Simulation summary

* HfSSe [C2/m]: PBE+D3(BJ) volume per atom 23.0 A^3/atom
* 3C-SiC [No. 216], (110) facet, 7.8 Å film with H-terminated surfaces: RPBE+D3 VBM depth below vacuum 5.04 eV
* trigonal ordered MoS₁.₅Se₀.₅ [No. 156], neutral missing sulfur atom (site 2 of 3), simulation box of 24 atoms: r2SCAN0 theoretical widest band gap in the vicinity of the Fermi level 1.296 eV, theoretical highest occupied to lowest unoccupied eigenvalue gap 1.296 eV; vs measured: MoS1.5Se0.5 (alloy, P63/mmc): optical gap = 1.79 eV (1 layer, photoluminescence)
* Co2NiSi6 [P-3m1], (11-20) surface, 7.5 Å film: PBEsol WF 5.06 eV
* CrWMoO9 [P2/m]: PET-MAD-S 1.6 (machine-learned potential) (remark: doubtful: the cell and its end members may not have kept one structure) E_mix (ref. W₂MoO₉ and Cr₂MoO₉, both Cmmm) 23.72 meV/atom
* zircon-type ScPO₄ [No. 141]: PBEsol volume per atom 10.5 A^3/atom; vs measured: volume = 10.43 Å³/atom (diffraction)
* B1 GaN, neutral oxygen interstitial, supercell size: 32 atoms, chemical potential limit: Ga-rich: MACE-MPA-0 (machine-learned potential) energy of formation 1.04 eV
* GaSe, freestanding sheet: HSE06 E_vac − E_CBM 3.21 eV
* tetragonal CsO₂ [No. 139]: LDA (remark: doubtful) DOS within ~0.4 eV of E_F 1.318 states/eV per atom
* LiLa2RuO6 [P21/c], (010) surface, 8.7 Å film: PBE (remark: not the ground state) average nearest-neighbor distance 2.019 Å, film thickness measured between the outermost atomic centers 7.760 Å, minimum atomic pair distance r_min 1.868 Å
* Sb2Se3 [Pnma]: LDA direction-averaged hole mass m_h (harmonic mean) 0.409 m_0
* sinoite (Si₂N₂O), (110) facet, 4.7 Å slab: PBE0 VBM depth below vacuum 8.06 eV
* rhombohedral TaW₆Mo [No. 166], neutral missing molybdenum atom, simulation box of 32 atoms: BLYP DOS within ~0.4 eV of E_F 0.539 states/eV per atom
* Cd4S3Se [P3m1], neutral Cd vacancy (site 1 of 4), 32-atom cell: r2SCAN (remark: doubtful: the moment doesn't fit the electron count, so bands are partly filled on this k-mesh) total spin magnetic moment of the cell 1.341 μ_B, largest local spin magnetic moment μ_spin 0.267 μ_B
* tetragonal TiIrO₄ [No. 113], neutral missing oxygen atom (next to 1 Ir and 2 Ti), 24-atom simulation cell, with respect to the elemental phases: PBEsol energy of formation 3.51 eV
* trigonal HfWCN [No. 156], (11-20) facet, 8.9 Å slab: PBEsol DOS within ~0.2 eV of E_F 0.550 states/eV per atom